| Crystal | Symmetry | System | experiment | Theory | Volume [Å³ per atom] |
|---|---|---|---|---|---|
| La4YTi4N10 | I4mm | - | - | r2SCAN | 14.3 |
| Sb2SiSe5 | P-1 | - | - | HSE06+D3 | 27.6 |
| Zr2Mn3Au | P63/mmc | - | - | r2SCAN | 17.6 |
| SrCuO | Cmcm | - | - | r2SCAN | 15.8 |
| Na2OsF7 | P21/c | - | - | r2SCAN | 12.1 |
| SrBi2O6 | P-31m | - | volume = 15.77 Å³/atom (diffraction) | r2SCAN | 16.1 |
| BiSc3O6 | R-3 | spin polarisation off | - | r²SCAN+rVV10 | 13.3 |
| Ru2Cu4Si | C2/m | - | - | r2SCAN | 12.1 |
| PBrO4 | I-4 | - | - | r2SCAN | 12.6 |
| SrLaCuN2 | P-3m1 | - | - | r2SCAN | 20.9 |
| Ta2O5(CO2) | P-1 | - | - | r²SCAN+rVV10 | 12.3 |
| yttrium(III) selenide | Immm | - | - | r²SCAN+rVV10 | 28.9 |